NaMnAs2O7 (C2) was studied in r2SCAN+U, where its pressure derivative of the band gap equals 5.6 meV/GPa, its theoretical derivative of the band gap with respect to ln V equals -0.55 eV, its theoretical aV (lowest direct gap) equals -1.02 eV, its logarithmic derivative of the magnetic moment with respect to volume equals 0.18 and its K equals 97.9 GPa.
Ca2CrWO6 (No. 2) was studied in r2SCAN+U, where its pressure derivative of the band gap equals 0.9 meV/GPa, its theoretical derivative of the band gap with respect to ln V equals -0.16 eV, its theoretical aV (lowest direct gap) equals -0.28 eV, its logarithmic derivative of the magnetic moment with respect to volume equals 0.34 and its K equals 182 GPa.
CoScTe (No. 216) was studied in r2SCAN, where its pressure derivative of the band gap equals 10.3 meV/GPa, its theoretical derivative of the band gap with respect to ln V equals -1.25 eV, its theoretical aV (lowest direct gap) equals -2.69 eV and its K equals 121 GPa.
Mg(VO)2(PO4)2·4H2O (No. 87) was studied in r2SCAN+U, where its pressure derivative of the band gap equals 2.6 meV/GPa, its theoretical derivative of the band gap with respect to ln V equals -0.21 eV, its theoretical aV (lowest direct gap) equals -0.30 eV, its logarithmic derivative of the magnetic moment with respect to volume equals 0.25 and its K equals 78.6 GPa.
Within r2SCAN+rVV10, boron nitride (No. 42) is found to have a pressure derivative of the band gap of -154 meV/GPa, a theoretical derivative of the band gap with respect to ln V of 5.36 eV, a theoretical aV (lowest direct gap) of 0.17 eV and a K of 34.9 GPa. Experimentally, BN (P63/mmc) has a pressure slope of the gap of -36 meV/GPa (for the indirect gap, from the optical absorption edge). Experimentally, BN (cubic, F-43m) has a bulk modulus of 400 GPa.
Tl2MnGeTe4 (No. 121) was studied in r2SCAN+rVV10, where its pressure derivative of the band gap equals -160 meV/GPa, its theoretical derivative of the band gap with respect to ln V equals 4.38 eV, its theoretical aV (lowest direct gap) equals 4.18 eV, its logarithmic derivative of the magnetic moment with respect to volume equals 0.08 and its K equals 27.3 GPa.
RbKAgBi (Amm2) was studied in r2SCAN+rVV10, where its pressure derivative of the band gap equals 166 meV/GPa, its theoretical derivative of the band gap with respect to ln V equals -2.95 eV, its theoretical aV (lowest direct gap) equals -2.34 eV and its K equals 17.8 GPa.
Sr2MnZrS5 (Cmc21) was studied in r2SCAN, where its pressure derivative of the band gap equals -111 meV/GPa, its theoretical derivative of the band gap with respect to ln V equals 4.70 eV, its theoretical aV (lowest direct gap) equals 3.84 eV, its logarithmic derivative of the magnetic moment with respect to volume equals 0.12 and its K equals 42.4 GPa.
Within r2SCAN+rVV10, K3Cu3Ta2S8 (C2/c) is found to have a pressure derivative of the band gap of -59.0 meV/GPa, a theoretical derivative of the band gap with respect to ln V of 1.04 eV, a theoretical aV (lowest direct gap) of 0.10 eV and a K of 17.6 GPa.
Within r2SCAN+rVV10, Tl2PdBrCl3 (No. 38) is found to have a pressure derivative of the band gap of -233 meV/GPa, a theoretical derivative of the band gap with respect to ln V of 4.49 eV, a theoretical aV (lowest direct gap) of 2.14 eV and a K of 19.3 GPa.
Within r2SCAN+rVV10, Ra2CuO2Cl (No. 166) is found to have a pressure derivative of the band gap of 59.2 meV/GPa, a theoretical derivative of the band gap with respect to ln V of -2.69 eV, a theoretical aV (lowest direct gap) of 0.54 eV and a K of 45.4 GPa.
Within r2SCAN+rVV10, C27H29NO6S (P1) is found to have a pressure derivative of the band gap of 13.9 meV/GPa, a theoretical derivative of the band gap with respect to ln V of -0.17 eV, a theoretical aV (lowest direct gap) of -0.26 eV and a K of 12.5 GPa.